Computed values

We ran r2SCAN+rVV10 on gold thallium phosphide (Au3Tl3P2) (No. 166) and found that its incompressibility is 39 GPa.
When ordered Cs0.25Na0.75Li3SiO4 (No. 87) is calculated with DFT (r2SCAN), the elastic shear modulus is 43 GPa and the Young modulus is 109 GPa.
We ran HSE06 with spin-orbit coupling where it matters, at 300 K on silver magnesium indium telluride (AgMg2InTe4) (No. 121) and found that its HSE06 density-of-states hole mass m_dh is 1.04 m0.
We ran DFT (r2SCAN) on a (110) slab of aluminum germanide (AlGe) (No. 14) and found that its γ_surf is 0.6 J m-2.
When La4Ag3Ga intermetallic (No. 123) is calculated with DFT (r2SCAN), the formation energy from the elements is -0.4 eV per atom.
We ran the study of a defect (r2SCAN, against HSE06's band edges) on substitutional nitrogen on the oxygen site (NO) in Ga1 Ge1 O3 (No. 162) and found that its E_form (mid-gap Fermi level, growth conditions favoring the defect) is 2.81 eV.
When GdPdZn intermetallic (No. 189) is calculated with r2SCAN+rVV10, the γ (most stable face and termination) is 1.39 J m-2.
When a (011) slab of copper antimonide (Cu11Sb3) (No. 38) is calculated with DFT (r2SCAN), the γ_surf is 0.7 J m-2.
When gadolinium copper oxide(105) (No. 139) is calculated with DFT (r2SCAN) (remark: may be polar), the γ_surf is 1.1 J m-2.
We ran r2SCAN+U on yttrium vanadium oxide (Y5V2O12) (No. 2) and found that its calculated bandgap is 1.1 eV.
When a (10-10) slab of stumpflite (PtSb) is calculated with DFT (r2SCAN) (remark: on (10−10), next to Pt), the E_a(H2S(g) dissociative adsorption, r2SCAN) is 0.37 eV, the activation barrier E_a for H2S(ads) dissociation calculated with the r2SCAN functional is 0.51 eV and the E_TS(H2S dissociation, r²SCAN) is 0.367 eV.
We ran r2SCAN+rVV10 on scandium vanadium oxide (ScV3O9) (No. 11) and found that its magnetization M is 0.0 μB/atom.
We ran r2SCAN+rVV10 on gallium tin bismuth telluride (Ga4SnBi2Te) (No. 121) and found that its calculated bandgap is 0.0 eV.
When the (0001) surface of ZrNBr (R-3m) is calculated with r2SCAN+rVV10, the depth of the conduction band minimum below the vacuum level in semilocal DFT is 4.68 eV and the ionization potential (semilocal DFT) is 6.39 eV.
When a neutral O vacancy in CaWO4 (I41/a) (O-rich) is calculated with DFT (r2SCAN), the defect formation enthalpy ΔH_f is 5.8 eV.
We ran DFT (PBEsol) on a (11-20) slab of LiCu2Sn intermetallic (No. 194) and found that its work function is 4.2 eV.
We ran DFT (r2SCAN) on Ag1 Ba8 N8 O16 Ta7(011) (No. 99) and found that its γ_surf is 0.9 J m-2.
When Ge7 O32 Ru1 Zr8 (No. 5) is calculated with DFT (r2SCAN), the magnetization M is 0.0 μB/atom.
We ran DFT (r2SCAN) on a (110) slab of EuAu2Hg intermetallic (No. 63) and found that its work function is 4.1 eV.
We ran DFT (r2SCAN) on the (210) surface of Ru2P (Pnma) and found that its work function is 4.8 eV.
We ran the study of doping limits (r2SCAN, against HSE06's band edges) on scandium sesquitelluride (No. 70) and found that its lowest Fermi level attainable by p-type doping, referenced to the VBM is -0.29 eV and its E_C − E_F at the n-type doping limit is -0.59 eV.
We ran hybrid DFT (HSE06) on β-MgAgSb (P4/nmm) and found that its calculated bandgap is 0.0 eV. In experiments on MgAgSb (I-4c2), the band gap is 0.16 eV (estimate from experiment).
When CdInAsS (Pca21) is calculated with r2SCAN+rVV10, the ρ is 5.23 g/cm³, the energy above the convex hull of competing phases is 22 meV per atom and the crystal binding energy relative to isolated atoms is 3.08 eV per atom.
We ran hybrid DFT (HSE06) on cesium telluride (Cs2Te3) (No. 36) and found that its calculated direct band gap is 1.26 eV and its calculated E_gap with SO coupling is 1.10 eV.